Computed values

r2SCAN predicts that Pt2CuAl (space group Fm-3m) has a volume per atom of 13.8 A^3/atom.
PET-OMat-S (machine-learned potential) gives ZrTiTa2Mo6 (space group Amm2) (-1.5% biaxial strain in the (001) plane) a volume per atom of 16.6 A^3/atom.
PET-OMat-S+D3(BJ) (machine-learned potential) gives Co4SbAs3S4 (space group No. 1) a volume per atom of 14.5 A^3/atom.
OFR2 gives SiSe2 (silicon diselenide) (space group No. 122) ((001) in-plane biaxial strain of +1.2%) a volume per atom of 25.9 A^3/atom. As measured, unstrained SiSe2 (Ibam) has a volume of 28.25 Å³/atom (diffraction).
PBEsol predicts that Al3N2P (space group No. 44) has a volume per atom of 13.1 A^3/atom.
SevenNet-0+D3(BJ) (machine-learned potential) predicts that AsSCl (space group No. 11) has a volume per atom of 23.4 A^3/atom.
LDA gives TiAl5 (space group Amm2) a volume per atom of 15.6 A^3/atom.
HSE06 gives MgSe2 (space group R-3m) a volume per atom of 24.8 A^3/atom.